Calculations on ordered Sc<sub>0.75</sub>Ga<sub>0.25</sub>N(100) in I4/mmm, tetragonal (4.5 Å film) with DFT-PBE yield a mean nearest-neighbour distance of 2.118 Å, a film thickness measured between the outermost atomic centers of 2.569 Å and a minimum interatomic distance of 2.074 Å.
With DFT-PBE, we obtain for a 2D form of MnPtSe<sub>4</sub> a net magnetization of 0.50 μ_B/atom.
With DFT-PBEsol, we obtain for neutral sulfur on the tantalum site (S<sub>Ta</sub>) in a sheet of ZrTaS<sub>4</sub> (36-atom cell) an electron work function of 5.38 eV.
With DFT-r2SCAN, we obtain for marcasite-type FeSe<sub>2</sub> in Pnnm, orthorhombic a volume of 16.4 Å^3/atom. In experiments on it, the volume is 16.48 Å³/atom (50 K, diffraction).
With PBE+D3(BJ), we obtain for a neutral In vacancy in InGaSe2 in P-6m2 (32-atom cell) a mean outward relaxation of the nearest neighbours around the defect of -0.781 Å and a largest displacement of a host atom of 1.343 Å.
With DFT (LDA), we obtain for molybdenum substituting for tantalum (Mo<sub>Ta</sub>) in Ta<sub>3</sub>CN<sub>2</sub> in R32, rhombohedral (1 in 12) (remark: doubtful: it includes the strain energy of another functional's geometry) a substitutional energy of 0.49 eV.
Calculations on ordered Zr<sub>0.5</sub>Ti<sub>0.5</sub>Si(100) in Pmn2<sub>1</sub>, orthorhombic (7.4 Å film) with DFT-PBEsol yield an electron work function of 3.79 eV.
Calculations on SrSO<sub>3</sub>(010) in P2<sub>1</sub>/m, monoclinic (7.9 Å film) with DFT-PBEsol yield a valence band maximum below the vacuum level of 5.75 eV.
Calculations on the (10-11) surface of Sn4As3 in R-3m (10.6 Å film) with DFT-PBE yield a specific surface energy of 0.45 J/m2.
With DFT-PBE, we obtain for a neutral In-on-Al antisite in MgInAlO4 in R3m (28-atom cell, from the pure elements) an energy of formation of 4.20 eV.
With DFT-PBEsol, we obtain for gallium substituting for silicon (Ga<sub>Si</sub>) in GeSiN<sub>2</sub>O in P2<sub>1</sub>, monoclinic (1 in 6) a substitutional energy of 4.27 eV.
With DFT-r2SCAN, we obtain for N substituting for O (next to 2 Ti) in HfTiO4 in Pmc21 (6.25% N) (remark: doubtful) a theoretical largest gap near E<sub>F</sub> of 1.412 eV. Experiment gives HfTiO4 (orthorhombic, Pbcn) an optical gap of 3.42 eV (film, annealed, indirect allowed transition, XPS Hf:Ti 0.38:0.62, optical absorption).
With DFT (LDA), we obtain for a 2D form of ordered AlSe<sub>0.5</sub>S<sub>0.5</sub> in P6<sub>3</sub>mc, hexagonal (3 layers) a hole conductivity effective mass (directional harmonic mean) of 4.940 m_0.
Calculations on CuAl<sub>4</sub>(110) in Immm, orthorhombic (9.0 Å film) with DFT (LDA) yield an electronic density of states near the Fermi level (within about 0.2 eV) of 0.384 states/eV per atom.
With r2SCAN+D3(BJ), we obtain for Mg<sub>6</sub>TeSe<sub>5</sub> in P31m, trigonal a volume of 26.9 Å^3/atom.
Calculations on a film, in (100) orientation, of CaPd<sub>2</sub>As<sub>2</sub> (about 9 Å thick (on the ordered crystal's own axes)) with DFT-PBEsol yield a length of lattice vector a of 4.285 Å, a length of lattice vector b of 10.15 Å, a mean nearest-neighbour distance of 2.568 Å and a thickness d from the bottommost to the topmost atom of 6.901 Å.
Calculations on SrPdCdGa<sub>2</sub> in P4/nmm, tetragonal with PET-OMat-S (machine-learned potential) yield an incompressibility of 56 GPa.
With DFT-PBEsol, we obtain for lead substituting for platinum (Pb<sub>Pt</sub>) in PtNi<sub>3</sub>Al<sub>4</sub> in C2/m, monoclinic (1 in 4) (remark: doubtful) a substitutional energy of 4.61 eV.
With rSCAN, we obtain for a 2D form of ordered SnS<sub>1.25</sub>Se<sub>0.75</sub> (remark: doubtful) an electron affinity of 5.18 eV.
Calculations on B2 CoAl(110) in Pm-3m, cubic (10.0 Å film) with DFT-PBE yield a theoretical band gap E<sub>g</sub> of 0.00 eV. Experiment gives bulk CoAl (Pm-3m) a band gap of 0 eV (metallic, no gap).
Calculations on a nanosheet of Sb2SSeTe in R3m, #160 (layer count 1) with PET-OMAD-S+D3(BJ) (machine-learned potential) yield a cleavage energy of 0.68 J/m2.
With GFN1-xTB (tight binding), we obtain for ordered Sn<sub>0.75</sub>Si<sub>0.25</sub> in I-42d, tetragonal a volume of 20.1 Å^3/atom.
Calculations on antimony substituting for tellurium (Sb<sub>Te</sub>) in MoSTe in P-3m1, trigonal (1 in 8) with PW91 (remark: doubtful: it includes the strain energy of another functional's geometry) yield a substitutional energy of 0.70 eV.
With DFT-PBE, we obtain for CoPtNi(100) in P4/nmm, tetragonal (5.3 Å film) a net magnetization of 0.99 μ_B/atom.
Calculations on tetragonal BaFe<sub>2</sub>As<sub>2</sub>(101) (7.6 Å film) with DFT-PBE (remark: doubtful) yield an electronic density of states near the Fermi level (within about 0.2 eV) of 1.071 states/eV per atom.
With MACE-MPA-0 (machine-learned potential), we obtain for SnSi<sub>3</sub>CGe<sub>3</sub> in Pm, monoclinic an incompressibility of 65 GPa.
Calculations on K<sub>8</sub>TiPbO<sub>8</sub> in P1, triclinic with DFT-PBEsol (remark: doubtful) yield a hole conductivity effective mass (directional harmonic mean) of 7.484 m_0.
With DFT-r2SCAN, we obtain for VSn<sub>2</sub>(010) in Fddd, orthorhombic (9.5 Å film) an electronic density of states near the Fermi level (within about 0.2 eV) of 0.672 states/eV per atom.
Calculations on a sheet of Hf3SnSe2S6 with DFT-HSE06 (remark: doubtful: it includes the strain energy of another functional's geometry) yield an E<sub>mix</sub> (reference: Sn<sub>2</sub>SeS<sub>3</sub> and Hf<sub>2</sub>SeS<sub>3</sub> sheets of the same type) of 38.89 meV per atom.
With DFT-PBEsol, we obtain for the (100) surface of NiCuAl2 in Imm2 (4.1 Å film) a mean nearest-neighbour distance of 2.421 Å, a film thickness measured between the outermost atomic centers of 2.886 Å and a minimum interatomic distance of 2.398 Å.
With RPBE, we obtain for MnZnPd<sub>2</sub> in Pmmm, orthorhombic a net magnetization of 1.11 μ_B/atom.
Calculations on a 2D form of As<sub>2</sub>Te<sub>3</sub> in C2/m, monoclinic (1 layer) with PBEsol+D3 yield an electron affinity of 4.09 eV.